First-principles data

With HSE06, we obtain for the (101) surface of TaPt in P4/mmm (9.2 Å film) a calculated energy gap of 0.00 eV. When bulk TaPt (phase not stated) is measured, the band gap is 0 eV (a metal, no gap).
Calculations on a (110)-oriented surface of tetragonal In2YBa in P4/mmm (11.0 Å thick film) with PBEsol yield a calculated energy gap of 0.00 eV.
Calculations on a (10-10)-oriented surface of trigonal TiWC2 in P31m (14.8 Å thick film) with LDA (remark: doubtful: it includes the strain energy of another functional's geometry) yield a surface energy γ of 1.88 J/m².
Calculations on the (110) surface of Y4ScAg5 in P4/mmm (5.0 Å film) with r2SCAN yield a density of electronic states g(E) within roughly 0.2 eV on either side of the Fermi level of 1.051 states/eV per atom.
Calculations on a (100)-oriented surface of monoclinic Al6Ni3Co2Ru in P2/m (12.1 Å thick film) with HSE06 (remark: doubtful) yield a workfunction of 4.52 eV.
With PET-OMAD-S (machine-learned potential), we obtain for a neutral V-on-Hf antisite (site 2 of 3) in Hf3VC2As2 in P3m1 (32-atom cell, from the pure elements) a defect formation enthalpy ΔH_f of 1.43 eV.
With evGW0@r2SCAN, we obtain for the (110) surface of LiMgN in F-43m (7.0 Å film) a calculated minimum direct band gap of 3.196 eV. Experimentally, bulk LiMgN (alloy, Fm-3m) has a band gap of 3.3 eV.
Calculations on a neutral vacant Zn site (3-fold site) in orthorhombic Zn4Ba3Si4 in Immm (simulation box of 33 atoms) with optPBE-vdW yield a density of electronic states g(E) within roughly 0.4 eV on either side of the Fermi level of 0.381 states/eV per atom.
With r2SCAN, we obtain for neutral Ir on the Cr site in orthorhombic Ir2FeCr in Pmm2 (simulation box of 32 atoms) (remark: doubtful) a spin polarization near the Fermi level of -2.79 %, a net spin magnetic moment per cell of 10.05 μ_B and a largest local magnetic moment (spin contribution) of 2.764 μ_B.
Calculations on Sn substituting for Ga in monoclinic AlGaMgO4 in C2/m (substituted fraction x = 1/6) with revPBE0 (remark: doubtful: the moment doesn't fit the electron count, so bands are partly filled on this k-mesh) yield a calculated largest energy gap near the Fermi level of 3.723 eV, a calculated highest occupied to lowest unoccupied eigenvalue gap of 0.000 eV, a net spin magnetic moment per cell of 0.750 μ_B and a largest local magnetic moment (spin contribution) of 0.169 μ_B.
Calculations on Cu substituting for Ge in scheelite-type hafnium germanate (substituted fraction x = 1/4) with WC (remark: doubtful: it includes the strain energy of another functional's geometry) yield an energy of substitution of 5.90 eV.
Calculations on a (11-20)-oriented surface of rhombohedral IrBa in R-3m (4.4 Å thick film) with PBEsol yield a workfunction of 2.80 eV.